DFT results

Hf3Co6Ga2 in Im-3m by r2SCAN => magnetic moment on the hafnium atom -0.14 Bohr magnetons, magnetic moment on the cobalt atom 1.22 Bohr magnetons
tetragonal RaLa₂MnS₅ in I4/mcm, #140 by r²SCAN+rVV10 => Mn–S nearest-neighbor distance 2.34 Å, La–S nearest-neighbor distance 2.82 Å, Ra–S nearest-neighbor distance 3.45 Å
triclinic AgNi₂TeO₆ in P1, #1 by r²SCAN+U => magnitude of the Ag spin magnetic moment with spin-orbit coupling 0.42 Bohr magnetons, magnitude of the Ni spin magnetic moment with spin-orbit coupling 1.66 Bohr magnetons, total spin magnetic moment with spin-orbit coupling 0.99 μB per formula unit
triclinic C₁₉H₂₁NO₃ in P1, #1 by r²SCAN+rVV10 => atomic volume 9 Å3/atom [expt.: volume 8.97 Å³/atom (100 K, diffraction)]
trigonal TlAlGeO₄ in P31c, #159 by r2SCAN => average Bader volume of Tl 29.3 Å3, average Bader volume of Al 3.5 Å3, average Bader volume of Ge 7.6 Å3, average Bader volume of O 17.2 Å3
orthorhombic USnTe₄ in Cmc2₁, #36 by r²SCAN+rVV10 => magnitude of the U spin magnetic moment with spin-orbit coupling 2.00 Bohr magnetons, total spin magnetic moment with spin-orbit coupling 1.91 μB per formula unit
C8H6CaO5 in P21/c by r²SCAN+rVV10 shifted to the HSE06 gap => photon energy hν at the 1 per micron onset of direct absorption 4.87 eV, calculated optical absorption onset relative to E_g 0.03 eV, photon energy hν at the 10 per micron onset of direct absorption 4.87 eV, direct absorption coefficient at 589 nm 0.00 per μm, ideal solar cell efficiency for a 0.5 μm thick absorber with direct absorption only 0.0 %
rhombohedral Sc₂Ag₂C in R-3m, #166 by r2SCAN => atomic volume 17 Å3/atom
Nb2MnRh9 in P4/mmm by r2SCAN (remark: metallic, and in good metals electrons carry most of the heat) => Pugh's ratio B/G 1.76, longitudinal wave velocity 6.22 km s⁻¹, shear sound velocity 3.54 km s⁻¹, Debye velocity 3.93 km s⁻¹, Debye temp. 483 K, κ_min 1.3 W/mK
rhombohedral RbAg₂IrCl₆ in R-3, #148 by r²SCAN+rVV10 => mean Bader charge on rubidium atoms 0.88 e, mean Bader charge on silver atoms 0.59 e, mean Bader charge on iridium atoms 1.07 e, mean Bader charge on chlorine atoms -0.52 e
orthorhombic CsLa₂CuSe₄ in Cmcm, #63 by r²SCAN+rVV10 => cesium electric field gradient (V_zz) -3.85 ×10²¹ V/m², quadrupole asymmetry parameter for cesium 0.46, magnitude of e²qQ/h at the Cs site 0.319 MHz, highest ν_NQR(Cs) 0.067 MHz, lanthanum electric field gradient (V_zz) 1.28 ×10²¹ V/m², quadrupole asymmetry parameter for lanthanum 0.11
Na2YSbSe4 in P2/m by r²SCAN+rVV10 => convex hull distance ΔE_hull 12 meV atom⁻¹, cohesive energy 3.89 eV atom⁻¹, ρ 4.70 g/cm³, formation enthalpy with spin-orbit coupling -1.356 eV atom⁻¹
orthorhombic LaNiPtAl₅ in Imm2, #44 by r2SCAN => interband imaginary permittivity ε″ at 0.5 eV 30, interband imaginary permittivity ε″ at 0.75 eV 34, interband imaginary permittivity ε″ at 1 eV 29, interband imaginary permittivity ε″ at 1.25 eV 23, interband imaginary permittivity ε″ at 1.5 eV 20, interband imaginary permittivity ε″ at 2 eV 22
Na2Ni2MnO6 in C2/m by r²SCAN+U => atomic volume 11 Å3/atom
triclinic MnNi₆Ir₂ in P-1, #2 by r2SCAN => mean Bader charge on manganese atoms 0.82 e, mean Bader charge on nickel atoms 0.06 e, mean Bader charge on iridium atoms -0.59 e
rhombohedral K₄BaF₆ in R-3c, #167 by r2SCAN => enthalpy of formation -3.1 eV atom⁻¹
KCaMoF6 in P-31c by HSE06 => calculated energy gap 4.6 eV
monoclinic ZnF₂·2H₂O in C2/m, #12 by HSE06 => calculated energy gap 6.8 eV
orthorhombic YSn₂ in Cmcm, #63 by r2SCAN => atomic volume 26 Å3/atom
Pt6Zn2B in Fm-3m by r2SCAN => electronic DOS at the Fermi energy 0.50 per eV per atom
monoclinic KLiHgSe₂ in C2/m, #12 by r²SCAN+rVV10 => convex hull distance ΔE_hull 29 meV atom⁻¹, cohesive energy 2.71 eV atom⁻¹, ρ 4.93 g/cm³, formation enthalpy with spin-orbit coupling -0.977 eV atom⁻¹
cubic Y₄FeGa₁₂ in Im-3m, #229 by r2SCAN => enthalpy of formation -0.6 eV atom⁻¹
double perovskite Ca₂CoReO₆ by r²SCAN+U => 46 component of the elastic stiffness tensor in Voigt notation -0.5 GPa
orthorhombic silicon dioxide in Ibam, #72 by GW (G0W0@r²SCAN) => calculated energy gap 9.6 eV [expt.: SiO2 (phase not stated): band gap 9.0 eV (indirect)]
triclinic CuGaIBr₃ in P1, #1 by HSE06 => calculated energy gap 3.2 eV
TmCdInCl6 in P-31c by HSE06 (remark: 4f levels left out) => calculated energy gap 3.8 eV
orthorhombic Pd₂TiSi in Cmcm, #63 by r2SCAN => palladium 4d occupation number per atom 9.2, barycentre of the filled part of the Pd 4d band referenced to the Fermi energy -4.11 eV, titanium 3d occupation number per atom 2.8, barycentre of the filled part of the Ti 3d band referenced to the Fermi energy -1.96 eV, silicon 3p occupation number per atom 3.0, barycentre of the filled part of the Si 3p band referenced to the Fermi energy -4.25 eV
Co8Ge2B3 in Pmmn by r2SCAN => electronic DOS at the Fermi energy 0.44 per eV per atom
tetragonal CoGa₂Se₄ in I-4, #82 by r2SCAN => average Bader volume of Co 14.4 Å3, average Bader volume of Ga 14.7 Å3, average Bader volume of Se 30.9 Å3
tetragonal MgZr₃Pd₁₂ in P4/mmm, #123 by r2SCAN => avg. Im ε_inter for λ from 800 to 2500 nm 14
monoclinic SrSb₂F₁₂ in C2, #5 by r²SCAN+rVV10 => mean Bader charge on strontium atoms 1.77 e, mean Bader charge on antimony atoms 3.39 e, mean Bader charge on fluorine atoms -0.71 e
monoclinic Ba₈Pt₃Ag₂ in C2/m, #12 by r2SCAN => 46 component of the elastic stiffness tensor in Voigt notation 2.6 GPa